Simulation summary

Q: What does HSE06 give for ZnCdSi$_{2}$SbP$_{3}$ (space group P1) (under 4 GPa)?
A: The cell parameter a is 5.579 Å, the cell parameter along the b axis is 5.664 Å, the unit-cell edge length c is 6.579 Å, the crystallographic density D$_{x}$ is 4.422 g cm⁻³, the mean nearest-neighbour distance is 2.314 Å and the d$_{min}$(Si–first shell) is 2.231 Å.

Task: estimate the r²SCAN result for BeZnSeTe (space group Pmm2) (+1% uniaxial strain along [001]).
Answer: cell parameter a 3.965 Å, cell parameter along the b axis 3.997 Å, unit-cell edge length c 5.741 Å, crystallographic density D$_{x}$ 5.128 g cm⁻³, mean nearest-neighbour distance 2.388 Å and d$_{min}$(Zn–first shell) 2.467 Å

Task: estimate the r²SCAN result for BaCrNiAs2 (space group I-4m2) (remark: doubtful).
Answer: cell parameter a 3.994 Å, unit-cell edge length c 13.22 Å, crystallographic density D$_{x}$ 6.266 g cm⁻³, mean nearest-neighbour distance 2.625 Å, d$_{min}$(Ni–first shell) 2.426 Å and largest Ni–ligand distance in the first coordination shell 2.426 Å

Q: What does r²SCAN give for In$_{2}$ScYN$_{4}$ (space group C2/m)?
A: The cell parameter a is 10.77 Å, the cell parameter along the b axis is 3.336 Å, the unit-cell edge length c is 5.799 Å, the crystallographic density D$_{x}$ is 6.798 g cm⁻³, the mean nearest-neighbour distance is 2.303 Å and the conventional unit-cell parameter β is 100.2 degrees.

Q: What does r²SCAN give for D022 NbAl3 (space group I4/mmm)?
A: The cell parameter a is 3.830 Å, the unit-cell edge length c is 8.570 Å, the crystallographic density D$_{x}$ is 4.592 g cm⁻³ and the mean nearest-neighbour distance is 2.709 Å.
Experimentally, NbAl3 (I4/mmm) has a = 3.841, c = 8.641 Å. Experimentally, NbAl3 (DO22, I4/mmm) has a density of 4.5 g/cm³ (approximate).

Q: What does r²SCAN give for ZrRhPdAu (space group Pmmm)?
A: The cell parameter a is 3.827 Å, the cell parameter along the b axis is 4.020 Å, the unit-cell edge length c is 4.233 Å, the crystallographic density D$_{x}$ is 12.69 g cm⁻³ and the mean nearest-neighbour distance is 2.775 Å.

Q: What does PBEsol give for NiMn (space group Pmmn)?
A: The cell parameter a is 2.443 Å, the cell parameter along the b axis is 3.898 Å, the unit-cell edge length c is 4.314 Å, the crystallographic density D$_{x}$ is 9.187 g cm⁻³, the mean nearest-neighbour distance is 2.411 Å and the mean bond length at the Ni site for 12-fold coordination is 2.439 Å.

Task: estimate the PBEsol result for Ga$_{2}$Cu$_{3}$Dy (space group P6/mmm).
Answer: cell parameter a 5.198 Å, unit-cell edge length c 3.970 Å, crystallographic density D$_{x}$ 8.805 g cm⁻³ and mean nearest-neighbour distance 2.574 Å

Task: estimate the r²SCAN result for Ta (space group Im$\bar{3}$m) ((111) biaxial strain, ε = -0.5%).
Answer: cell parameter a 3.302 Å, crystallographic density D$_{x}$ 16.69 g cm⁻³, mean nearest-neighbour distance 2.853 Å, d$_{min}$(Ta–first shell) 2.853 Å, largest Ta–ligand distance in the first coordination shell 2.879 Å and strain component in the direction normal to (111) 0.537 %
As measured, unstrained Ta (Im-3m) has a density of 16.69 g/cm³ (298 K). As measured, unstrained Ta (bcc, Im-3m) has a = 3.303 Å (bulk).

Q: What does PBEsol give for NiRh$_{4}$ (space group C2/m)?
A: The cell parameter a is 4.599 Å, the cell parameter along the b axis is 2.651 Å, the unit-cell edge length c is 10.76 Å, the crystallographic density D$_{x}$ is 12.03 g cm⁻³, the mean nearest-neighbour distance is 2.592 Å and the mean bond length at the Ni site for 12-fold coordination is 2.603 Å.

Q: What does PBEsol give for rutile MgF2 (space group P42/mnm)?
A: The cell parameter a is 4.625 Å, the unit-cell edge length c is 3.055 Å, the crystallographic density D$_{x}$ is 3.166 g cm⁻³, the mean nearest-neighbour distance is 1.984 Å, the d$_{min}$(F–first shell) is 1.984 Å and the largest F–ligand distance in the first coordination shell is 1.997 Å.
Experimentally, MgF2 (P42/mnm) has a = 4.62 Å (tP6) and a density of 3.148 g/cm³ (sellaite, artificial material).

Q: What does r²SCAN give for AlGaPSb (space group Pmm2) ((010) biaxial strain, ε = +3%)?
A: The cell parameter a is 4.045 Å, the cell parameter along the b axis is 4.228 Å, the unit-cell edge length c is 5.995 Å, the crystallographic density D$_{x}$ is 4.040 g cm⁻³, the mean nearest-neighbour distance is 2.497 Å and the d$_{min}$(Al–first shell) is 2.433 Å.

Task: estimate the r²SCAN result for ordered InAs$_{0.2}$Sb$_{0.8}$ (space group I$\bar{4}$).
Answer: cell parameter a 10.22 Å, unit-cell edge length c 6.469 Å, crystallographic density D$_{x}$ 5.585 g cm⁻³ and mean nearest-neighbour distance 2.748 Å

Task: estimate the r2SCAN+D3(BJ) result for SiSeS (space group P2/m).
Answer: cell parameter a 5.835 Å, cell parameter along the b axis 3.380 Å, unit-cell edge length c 6.043 Å, crystallographic density D$_{x}$ 3.878 g cm⁻³, mean nearest-neighbour distance 2.357 Å and conventional unit-cell parameter β 91.10 degrees
In experiments on SiSeS (phase not stated), the density is 2.63 g/cm³ (orthorhombic, shock-synthesised).

Task: estimate the r²SCAN result for Ga$_{2}$Mg$_{6}$N (space group Fm$\bar{3}$m).
Answer: cell parameter a 8.561 Å, crystallographic density D$_{x}$ 3.169 g cm⁻³ and mean nearest-neighbour distance 2.313 Å

Q: What does r²SCAN give for LaRh2Zn3 (space group P6/mmm) (+2% uniaxial strain along [1-100])?
A: The cell parameter a is 5.503 Å, the unit-cell edge length c is 4.075 Å, the crystallographic density D$_{x}$ is 8.525 g cm⁻³, the mean nearest-neighbour distance is 2.667 Å, the d$_{min}$(Rh–first shell) is 2.576 Å and the largest Rh–ligand distance in the first coordination shell is 2.577 Å.

Q: What does r2SCAN+rVV10 give for W3Se2Te4 (space group P3m1)?
A: The cell parameter a is 3.451 Å, the unit-cell edge length c is 21.48 Å, the crystallographic density D$_{x}$ is 9.140 g cm⁻³ and the mean nearest-neighbour distance is 2.660 Å.

Q: What does r²SCAN give for ordered AlP$_{0.5}$As$_{0.5}$ (space group P$\bar{4}$m2) ((110) biaxial strain, ε = -1%)?
A: The cell parameter a is 3.941 Å, the unit-cell edge length c is 11.03 Å, the crystallographic density D$_{x}$ is 3.100 g cm⁻³, the mean nearest-neighbour distance is 2.398 Å, the d$_{min}$(Al–first shell) is 2.377 Å and the largest Al–ligand distance in the first coordination shell is 2.433 Å.

Task: estimate the HSE06 result for ordered Si$_{1.5}$Ge$_{0.5}$C$_{3}$ (space group Cm) ((100) biaxial strain, ε = +0.75%).
Answer: cell parameter a 15.59 Å, cell parameter along the b axis 3.050 Å, unit-cell edge length c 4.443 Å, crystallographic density D$_{x}$ 3.753 g cm⁻³, mean nearest-neighbour distance 1.737 Å and d$_{min}$(C–first shell) 1.613 Å

Task: estimate the r²SCAN result for Al$_{2}$Co$_{2}$SiGe (space group Imma).
Answer: cell parameter a 5.479 Å, cell parameter along the b axis 5.483 Å, unit-cell edge length c 10.90 Å, crystallographic density D$_{x}$ 5.530 g cm⁻³ and mean nearest-neighbour distance 2.404 Å

Task: estimate the r²SCAN result for PbSc (space group Cmcm).
Answer: cell parameter a 4.261 Å, cell parameter along the b axis 11.11 Å, unit-cell edge length c 4.254 Å, crystallographic density D$_{x}$ 8.320 g cm⁻³ and mean nearest-neighbour distance 2.981 Å

Q: What does r²SCAN give for CoCa$_{3}$C$_{4}$ (space group C2/m)?
A: The cell parameter a is 15.19 Å, the cell parameter along the b axis is 3.587 Å, the unit-cell edge length c is 4.614 Å, the crystallographic density D$_{x}$ is 3.088 g cm⁻³, the mean nearest-neighbour distance is 1.835 Å and the conventional unit-cell parameter β is 103.6 degrees.

Q: What does HSE06 give for SrMg2Bi2 (space group Fmmm)?
A: The cell parameter a is 6.445 Å, the cell parameter along the b axis is 6.448 Å, the unit-cell edge length c is 14.92 Å, the crystallographic density D$_{x}$ is 5.936 g cm⁻³, the mean nearest-neighbour distance is 3.105 Å and the mean bond length at the Bi site for 4-fold coordination is 2.952 Å.

Q: What does r²SCAN give for Tl$_{3}$SbS$_{3}$ (space group R3m)?
A: The cell parameter a is 9.676 Å, the unit-cell edge length c is 7.511 Å, the crystallographic density D$_{x}$ is 6.798 g cm⁻³ and the mean nearest-neighbour distance is 2.698 Å.
Experimentally, it has a = 9.519, c = 7.364 Å (diffraction).

Q: What does r²SCAN give for Ti$_{3}$GeN$_{2}$ (space group P6$_{3}$/mmc)?
A: The cell parameter a is 2.999 Å, the unit-cell edge length c is 17.88 Å, the crystallographic density D$_{x}$ is 5.827 g cm⁻³ and the mean nearest-neighbour distance is 2.197 Å.

Q: What does r²SCAN give for CuLi$_{4}$NBrCl (space group Imm2) ((010) biaxial strain, ε = +0.5%)?
A: The cell parameter a is 3.666 Å, the cell parameter along the b axis is 6.099 Å, the unit-cell edge length c is 11.80 Å, the crystallographic density D$_{x}$ is 2.777 g cm⁻³, the mean nearest-neighbour distance is 2.101 Å and the d$_{min}$(Li–first shell) is 1.977 Å.

Task: estimate the r²SCAN result for CuNiSb$_{2}$ (space group P$\bar{3}$m1) ((11$\bar{2}$0) biaxial strain, ε = -1%).
Answer: cell parameter a 4.043 Å, unit-cell edge length c 5.054 Å, crystallographic density D$_{x}$ 8.412 g cm⁻³, mean nearest-neighbour distance 2.565 Å, d$_{min}$(Sb–first shell) 2.602 Å and largest Sb–ligand distance in the first coordination shell 2.726 Å
Experiment gives unstrained CuNiSb2 (P-3m1) a = 4.051, c = 5.138 Å (diffraction).

Q: What does HSE06+D3 give for ordered HfS$_{1.5}$Se$_{0.5}$ (space group Pm) ((100) biaxial strain, ε = -1.5%)?
A: The cell parameter a is 6.152 Å, the cell parameter along the b axis is 3.591 Å, the unit-cell edge length c is 6.215 Å, the crystallographic density D$_{x}$ is 6.436 g cm⁻³, the mean nearest-neighbour distance is 2.538 Å and the d$_{min}$(Hf–first shell) is 2.514 Å.

Q: What does r²SCAN give for Sr6SeSTe4 (space group C2/m)?
A: The cell parameter a is 24.02 Å, the cell parameter along the b axis is 4.606 Å, the unit-cell edge length c is 7.977 Å, the crystallographic density D$_{x}$ is 4.576 g cm⁻³, the mean nearest-neighbour distance is 3.224 Å and the conventional unit-cell parameter β is 109.4 degrees.

Q: What does HSE06 give for cubic Na$_{3}$Sb (space group Fm$\bar{3}$m)?
A: The cell parameter a is 7.484 Å, the crystallographic density D$_{x}$ is 3.022 g cm⁻³, the mean nearest-neighbour distance is 3.241 Å and the mean bond length at the Na site for 8-fold coordination is 3.241 Å.
In experiments on Na3Sb (hexagonal, P63/mmc), the density is 2.67 g/cm³ (calculated from crystal structure).

Q: What does PBEsol give for NiVBaP$_{2}$ (space group I$\bar{4}$m2) ((110) biaxial strain, ε = +0.8%)?
A: The cell parameter a is 3.867 Å, the unit-cell edge length c is 12.61 Å, the crystallographic density D$_{x}$ is 5.441 g cm⁻³, the mean nearest-neighbour distance is 2.503 Å, the d$_{min}$(V–first shell) is 2.298 Å and the largest V–ligand distance in the first coordination shell is 2.298 Å.

Q: What does r²SCAN give for CuSi (space group Immm) (under 10 GPa)?
A: The cell parameter a is 2.471 Å, the cell parameter along the b axis is 3.526 Å, the unit-cell edge length c is 11.84 Å, the crystallographic density D$_{x}$ is 5.897 g cm⁻³, the mean nearest-neighbour distance is 2.357 Å and the d$_{min}$(Cu–first shell) is 2.378 Å.